Simulation summary

HfNiGe [Pnma]
functional: r2SCAN
remark: doubtful: the average over energy may be far from the value at the Fermi level itself, and can even change the other way
density of states within about 0.4 eV of the Fermi energy: 0.350 states/eV per atom

C10H20N6NiO8S2 [P-1]
functional: MACE-MPA-0+D3(BJ) (machine-learned potential)
lowest zone-center optical phonon frequency (negative if imaginary): 54.36 1/cm

Au2AgSb [P4/mmm]
functional: PBEsol
lowest zone-center optical phonon frequency (negative if imaginary): 58.94 1/cm

CdGePAs [C2]
functional: PBEsol
atomic volume: 23.5 Å3/atom

LiCu8 [I4/mmm]
functional: PBEsol
bulk modulus B: 139 GPa

Hf2Pt2S3Se5 [P3m1]
functional: LDA
remark: doubtful: it includes the strain energy of another functional's geometry
ΔEf: -0.97 eV atom⁻¹

LaPtGaN [P4/nmm], +1.2% uniaxial strain along [100]
functional: WC
density of states within about 0.2 eV of the Fermi energy: 0.334 states/eV per atom

MnS [P42/mnm]
functional: PBEsol+DMFT
calculated band gap: 2.45 eV

KHF2 [P63/mmc]
functional: HSE06
mass density: 1.860 g/cm^3
mean nearest-neighbor separation: 1.520 Å
unit-cell parameter a: 4.079 Å
c: 9.675 Å
⟨dNN⟩ (K site, 6-fold coordination): 2.684 Å
experiment: KHF2 (tetragonal, I4/mcm): density 2.37 g/cm³ (298 K)

Ru2NiAl2 [I4mm], -1.2% uniaxial strain along [001]
functional: PET-OMat-S (machine-learned potential)
atomic volume: 13.1 Å3/atom

Zr2TiWSi4 [Pm], +2.25% biaxial strain in the (001) plane, other dimensions held
functional: PET-OMat-S (machine-learned potential)
E(ε) − E(0): 18.91 meV per atom
half-trace of the in-plane stress tensor (compression negative): 7.788 GPa

CdZn4S2Se3 [I-4m2]
functional: PET-OMat-S (machine-learned potential)
lowest zone-center optical phonon frequency (negative if imaginary): 42.81 1/cm

Sn3O4 [P21/c], +3% biaxial strain in the (100) plane
functional: HSEsol
calculated Eg (direct): 2.992 eV

AgSc4AlSe8 [P-42m]
functional: HSE06
calculated Eg (direct): 2.575 eV
direction-averaged hole mass mh (harmonic mean): 1.125 m_0

Ba2MgZnN [P4/mmm]
functional: PBEsol
remark: without LO-TO splitting
ω_max(Γ): 582 1/cm

CrCdO6I [P-31c], spins ferromagnetic
functional: HSE06
maximum atom-resolved spin moment: 2.841 Bohr magnetons

vacancy-ordered double perovskite Rb2SeBr6 [Fm-3m]
functional: PBEsol
atomic volume: 31.9 Å3/atom

PbHg2STe2 [P3m1]
functional: PBEsol
atomic volume: 32.5 Å3/atom

Mg2Zn5S4Se3 [R3m]
functional: PET-MAD-S 1.6 (machine-learned potential)
bulk modulus B: 63 GPa

SrNb2O6 [Pmma]
functional: HSE06
calculated band gap: 3.51 eV
experiment: SrNb2O6 (P21/c): band gap 4.18 eV (powder, UV-vis diffuse reflectance absorption edge)

FePt2B [Pnma]
functional: PBEsol
total magnetic moment per atom: 0.70 μB per atom

C15Bi2O15W3 [P-1]
functional: vdW-DF3-opt2
atomic volume: 16.7 Å3/atom
experiment: volume 17.61 Å³/atom (diffraction)

Rb2Pb2AsP [R3m], on the lattice of Cs2Pb2AsP
functional: HSE06
electron effective mass m*: 0.24 m_0

AuInF5 [P4/n]
functional: r2SCAN+D3(BJ)
mass density: 6.463 g/cm^3
mean nearest-neighbor separation: 2.008 Å
unit-cell parameter a: 7.133 Å
c: 4.108 Å
⟨dNN⟩ (In site, 4-fold coordination): 1.993 Å

FePb2C6P6 [P-3]
functional: r2SCAN+rVV10
calculated Eg (direct): 1.319 eV

TaMo4Se10 [P1]
functional: HSE06+D3(BJ)
density of states within about 0.4 eV of the Fermi energy: 0.250 states/eV per atom

TiHfTaSe6 [P3m1]
functional: PET-OMat-S (machine-learned potential)
remark: doubtful: it includes the strain energy of another functional's geometry
ΔEf: -1.05 eV atom⁻¹

Ag3Au5Al6 [Amm2], at 7.5 GPa
functional: EAM (force field)
atomic volume: 16.3 Å3/atom

MgLaNi2Ga2 [P-3m1], +2.4% biaxial strain in the (0001) plane
functional: vdW-DF3-opt2
atomic volume: 18.3 Å3/atom

LaHgSbS [R-3m], -3.6% biaxial strain in the (0001) plane
functional: SOGGA11-X
calculated band gap: 1.91 eV

MgCd2Zn2O5 [P1]
functional: PBEsol
remark: doubtful: it relaxed to a cell whose proportions differ from the given one's by over 8%
electron effective mass m*: 0.12 m_0

Nb2PdTe4 [C2/m]
functional: PBEsol
unit-cell parameter a: 14.58 Å
cell length b: 3.601 Å
c: 6.735 Å
mass density: 8.301 g/cm^3
mean nearest-neighbor separation: 2.739 Å
lattice angle β of the conventional cell: 114.8 degrees